DFT results

orthorhombic IrGaAl2 [Cmcm, no. 63], at the lattice parameters of CoGaAl2 by GGA-PBEsol => ρ(300 K) 25.0 μΩ-cm
3R-TaSe2 [R3m, no. 160], shear strain of +3% between the [1-100] and [11-20] directions by rev-vdW-DF2 => density of states N(E) averaged over approximately EF ± 0.2 eV 0.812 states/eV per atom, mean Fermi speed 2.592 10⁵ m/s, E(ε) − E(0) 3.442 meV atom⁻¹, tangential stress 1.606 GPa
cubic NaLi2P [Fm-3m, no. 225] by r²SCAN => direction-averaged hole mass mh (harmonic mean) 0.399 mₑ
HfGe2 [Cmcm], -2% uniaxial strain along [001] by mTASK => calculated energy gap 0.00 eV; vs lab value: unstrained HfGe2 (Cmcm): band gap 0 eV (a metal, no gap)
tetragonal MgHgZn2S4 [I-42m, no. 121], at the lattice parameters of MgHgZn2Se4 by r²SCAN => ⟨dNN⟩ 2.504 Å, mean distance d_avg of the 4 nearest atoms from the S site 2.541 Å
Mg2CdZn3O6 [P3m1], +0.8% biaxial strain in the (10-10) plane by HSE => calculated Eg (direct) 2.894 eV
orthorhombic Ta3Mo5 [Fmmm, no. 69] by EAM (force field) => lowest q = 0 optical phonon frequency ν_opt (minus sign if imaginary) 88.22 cm⁻¹
rhombohedral TiNb4 [R-3m, no. 166] by PET-OMAD-S (machine-learned potential) => formation energy per atom 0.02 eV per atom
orthorhombic TaGe2 [Fddd, no. 70] by PET-OMAD-S (machine-learned potential) => volume per atom 15.8 Å³ per atom; vs lab value: TaGe2 (P6222): volume 15.79 Å³/atom (diffraction)
monoclinic Hf2TiSeS5 [Cm, no. 8] by HSE06+D3(BJ) (remark: doubtful: it includes the strain energy of another functional's geometry) => mixing enthalpy with respect to C2/m Hf2TiS6 and C2/m Hf2TiSe6 4.094 meV atom⁻¹
ZrAuAg2 [Pmm2] by HSE => density of states N(E) averaged over approximately EF ± 0.2 eV 0.515 states/eV per atom, mean Fermi speed 5.262 10⁵ m/s
tetragonal TaNi2Ag [P4/mmm, no. 123], at the lattice parameters of VNi2Ag by GGA-PBEsol (remark: without LO-TO splitting) => highest Γ-point phonon frequency 281 cm⁻¹